[DFT-PBEsol] Fe₄Nb₃Sb₄V (space group P-43m, #215): orientationally averaged effective hole mass (harmonic average) = 0.953 m0, G_Hill = 78.00 GPa, VRH-averaged elastic modulus E = 204.7 GPa, Γ-point frequency of the computational cell's topmost phonon branch = 334.4 cm⁻¹, energy of mixing ΔE_mix (reference states: NbFeSb and VFeSb, both in space group F-43m) = 10.03 meV per atom, Hill-averaged Poisson ratio = 0.312
[DFT-PBEsol] Cu3Au-type Pt₃Sn, at 12 GPa: B_0 = 294 GPa
[DFT-PBEsol] GaN₂Sc (space group R-3m, #166): G_Hill = 105.9 GPa, VRH-averaged elastic modulus E = 273.7 GPa, C11 = 429.7 GPa, C12 = 137.3 GPa, C13 = 103.2 GPa
[DFT-PBEsol] Ca3PCl3 (space group Pm-3m), +3% biaxial strain in the (001) plane: ρ = 2.281 g/cm³, mean NN distance = 2.807 Å, shortest center-to-vertex distance in the P coordination polyhedron = 2.792 Å, largest P–ligand distance in the first coordination shell = 2.897 Å, out-of-plane strain ε_⊥ for the (001) orientation = -0.757 %
[PET-OMat-S (machine-learned potential)] AlGa₂N₄Sc (space group P-4m2, #115) (remark: without LO-TO splitting): ω_max(Γ) = 730 cm⁻¹
[DFT-PBEsol] Al₂N₄ScY (space group R-3m, #166): C13 = 96.68 GPa, C33 = 463.4 GPa, C44 = 123.0 GPa, Hill-averaged Poisson ratio = 0.251, v_L (polycrystal) = 8.928 km/s, speed of sound (shear waves, polycrystal) = 5.151 km/s
[GLLB-SC] layered LCO, +1.2% biaxial strain in the (0001) plane: calculated minimum direct band gap = 2.548 eV
[DFT-PBEsol] AlGaN₃Sc (space group P3m1, #156): mean atomic volume = 9.7 Å³ per atom
[DFT-PBEsol] rock-salt CaS (space group Fm-3m) (remark: without LO-TO splitting): ω_max(Γ) = 231 cm⁻¹; vs experiment: highest zone-centre phonon 229 cm⁻¹ (single crystal, infrared reflection)
[DFT-PBEsol] zincblende gallium(III) phosphide (space group F-43m, #216), at 4 GPa: C44 = 71.07 GPa, Hill-averaged Poisson ratio = 0.273, v_L (polycrystal) = 6.357 km/s, speed of sound (shear waves, polycrystal) = 3.555 km/s, θ_D from the mean sound velocity = 439.7 K; vs experiment: GaP (F-43m) at ambient pressure: C44 70.33 GPa (single crystal, 300 K), longitudinal speed of sound 6.32 km/s (298 K), transverse speed of sound 3.75 km/s; GaP (zincblende, F-43m) at ambient pressure: Poisson's ratio 0.307, Debye temperature 456 K
[DFT-PBEsol] ScS (space group P63/mmc): θ_D from the mean sound velocity = 548.9 K
[PET-OMAD-S (machine-learned potential)] PbFI (space group P4/nmm): B_0 = 14 GPa